Simulation summary

27R-silicon carbide (#160) (+1% biaxial strain in the (0001) plane) was studied in LAK, where its mean electron effective mass equals 0.40 electron masses. In the lab, unstrained SiC (α, wurtzite, P63mc) shows an electron mass of 0.6 m_e. hexagonal boron arsenide (#187) was studied in rev-vdW-DF2, where its bulk modulus equals 60 GPa. In experiments on BAs (zinc blende, F-43m), the bulk modulus is 148 GPa. cubic GdIn3 (#221) was studied in CHGNet 0.3.0 (machine-learned potential), where its volume equals 25.5 Å³ per atom. Within DFT-LDA, Pb2Sb2O5 (P-3m1) is found to have a volume of 15.8 Å³ per atom. rhombohedral LaBiAl2O6 (#155) (-4.5% biaxial strain in the (0001) plane) was studied in CHGNet 0.3.0+D3(BJ) (machine-learned potential), where its energy relative to the unstrained cell equals 46.53 meV/atom and its mean in-plane stress, positive in tension equals -17.62 GPa. Within DFT (PBE), orthorhombic La2PtAlSn2 (#44) (+2.4% biaxial strain in the (001) plane) is found to have a longest distance from Sn to its first shell of neighbours of 2.658 Å and a strain normal to the (001) plane of -1.759 %. Within DFT (PBE), monteponite (cadmium oxide) is found to have a volume of 13.7 Å³ per atom. When it is measured, the volume is 12.94 Å³/atom (diffraction). orthorhombic Sc2In3AlN6 (#69) was studied in SevenNet-l3i5 (machine-learned potential), where its volume equals 11.9 Å³ per atom. orthorhombic In2GaP3 (#44) (-0.8% uniaxial strain along [001]) was studied in r2SCAN meta-GGA (remark: without LO-TO splitting), where its highest zone-center phonon frequency equals 367 cm⁻¹. Within SevenNet-l3i5 (machine-learned potential), cubic CoAl3 (#221) (-2.4% uniaxial strain along [111]) is found to have an energy relative to the unstrained cell of 3.444 meV/atom and a uniaxial stress, positive in tension of -3.451 GPa. Within PBEsol+SOC, an isolated sheet of GaAlO3 is found to have a calculated band gap of 1.57 eV. Within SevenNet-0 (machine-learned potential), double perovskite Cs2AgAsCl6 is found to have a volume of 29.8 Å³ per atom. cubic GeTiO4 (#216) (-1.5% biaxial strain in the (001) plane) was studied in B3LYP, where its calculated smallest direct gap equals 6.319 eV. rhombohedral InGa3Sb4 (#160) (at 8 GPa) was studied in DFT (PBE), where its change in volume equals -12.90 %. orthorhombic Ge4C (#74) (on the lattice of Si4C) was studied in GFN1-xTB (tight binding), where its calculated band gap equals 0.00 eV. hexagonal ruthenium monosilicide (#194) was studied in PET-OMAD-S (machine-learned potential), where its volume equals 16.5 Å³ per atom.